Formula & Space group & System & measured & Theory & Result \\
\hline
ZnAuSb & P63mc & - & - & HSE06 & electronic density of states near the Fermi level (within about 0.2 eV) 0.287 states/eV per atom \\
UCo2Ge2 & I4/mmm & +0.8% biaxial strain in the (001) plane & unstrained UCo2Ge2 (I4/mmm): volume = 15.81 Å³/atom (diffraction) & SevenNet-l3i5 (machine-learned potential) & atomic volume 16 Å³/atom \\
Pd$_{2}$Al & P6$_{3}$/mmc, No. 194 & cell parameters taken from Pd$_{2}$Pb & - & HSE06 & electronic density of states near the Fermi level (within about 0.2 eV) 0.313 states/eV per atom \\
YCu$_{2}$O$_{4}$ & I4$_{1}$/a, No. 88 & - & - & SevenNet-0 (machine-learned potential) & G$_{Hill}$ 52.05 GPa; E$_{Hill}$ 140.1 GPa; elastic stiffness constant C$_{11}$ 207.9 GPa; elastic stiffness constant C$_{12}$ 107.1 GPa; elastic stiffness constant C$_{13}$ 108.3 GPa; elastic stiffness constant C$_{33}$ 324.1 GPa \\
W$_{2}$VSnS$_{8}$ & P3m1, No. 156 & - & - & rMS-RPBEl & net magnetization 0.1 μ_B/atom \\
AlGa3S4Br4 & Cm & on the lattice of AlGa3S4I4 & - & HSE06+D3 & computed band gap 3.6 eV \\
MgSc$_{3}$Ni$_{2}$ & P4/mmm, No. 123 & - & - & PBEsol & atomic volume 18 Å³/atom \\
Sr$_{4}$In$_{2}$Au$_{6}$Sn$_{3}$Ge$_{5}$ & Fmm2, No. 42 & - & - & HSE06 & formation enthalpy -0.5 eV per atom \\